Computed values

At the DFT-PBEsol level, Ti<sub>2</sub>Ta<sub>3</sub>C<sub>5</sub> (#12) shows an average volume per atom of 10.5 Å^3/atom.
According to DFT-PBE, AlInSb<sub>2</sub> (#8) (-1% isotropic strain within the (100) plane) has an average volume per atom of 25.7 Å^3/atom.
At the MACE-MPA-0 (machine-learned potential) level, Mo₉PtNiCu (#99) (ε_biax = +1.6% in the (001) plane) shows an average volume per atom of 15.0 Å^3/atom.
At the DFT-PBEsol level, spinel trinickel tetrasulfide shows an average volume per atom of 14.4 Å^3/atom. In the lab, it shows a volume of 15.10 Å³/atom (diffraction).
At the SCAN level, ScN (P63/mmc) shows an average volume per atom of 13.3 Å^3/atom. Experiment gives ScN (Fm-3m) a volume of 10.94 Å³/atom (diffraction).
At the rev-vdW-DF2 level, SnGeSe<sub>2</sub> (#11) (Pm ordering, 0% unlike pairs) shows an average volume per atom of 25.4 Å^3/atom.
According to DFT-PBEsol, MgCs<sub>2</sub>H<sub>2</sub>F<sub>2</sub> (#139) has an average volume per atom of 18.5 Å^3/atom.
At the DFT (LDA) level, Ni4SiGe3 (Pm) (-2.4% biaxial strain in the (100) plane) shows an average volume per atom of 12.2 Å^3/atom.
According to DFT-PBE, HgSnAsBi (#160) has an average volume per atom of 35.3 Å^3/atom.
According to DFT-PBEsol, cadmium tin diphosphide (#160) (+1.5% uniaxial deformation along [0001]) has an average volume per atom of 25.5 Å^3/atom.
At the PET-OMat-S (machine-learned potential) level, GeS (R3m) shows an average volume per atom of 21.2 Å^3/atom. Experimentally, GeS (Pnma) has a volume of 20.48 Å³/atom (diffraction).
At the GFN1-xTB (tight binding) level, SnSi<sub>4</sub>C<sub>5</sub> (#160) shows an average volume per atom of 11.7 Å^3/atom.